Computed values

Au2CaSi2 (Fmmm, orthorhombic) by HSE -> atomic volume 19 Å³ per atom; vs observed: Au2CaSi2 (I4/mmm): volume 18.70 Å³/atom (diffraction)
In3Al2P2As3 (R3m) by HSE -> atomic volume 25 Å³ per atom
Sr3CaAu4Sb4 (Fmm2) by GGA-PBEsol -> atomic volume 27 Å³ per atom
CoHfNiSi3 (R3m, rhombohedral), at 6 GPa by GGA-PBEsol -> atomic volume 14 Å³ per atom
Ca6O8Sn (Fm-3m, cubic) by PET-OMAD-S (machine-learned potential) -> atomic volume 14 Å³ per atom
Ca2NiPdZn (Imm2, orthorhombic) by HSE12s -> atomic volume 21 Å³ per atom
Ca2SSe (R-3m), +1.5% biaxial strain in the (0001) plane by PET-OMAD-S (machine-learned potential) -> atomic volume 24 Å³ per atom
CrMnNb2 (Fm-3m, cubic), -2% uniaxial strain along [001] by r²SCAN -> atomic volume 14 Å³ per atom
β-BaO8P2Zr by r²SCAN -> atomic volume 15 Å³ per atom
Cl4H2KTl (I422, tetragonal) by B3LYP -> atomic volume 27 Å³ per atom
BrCdCl5KSb (P1, triclinic) by GGA-PBEsol -> atomic volume 31 Å³ per atom
TiTaPtAl3 (Amm2) by HSEsol -> atomic volume 15 Å³ per atom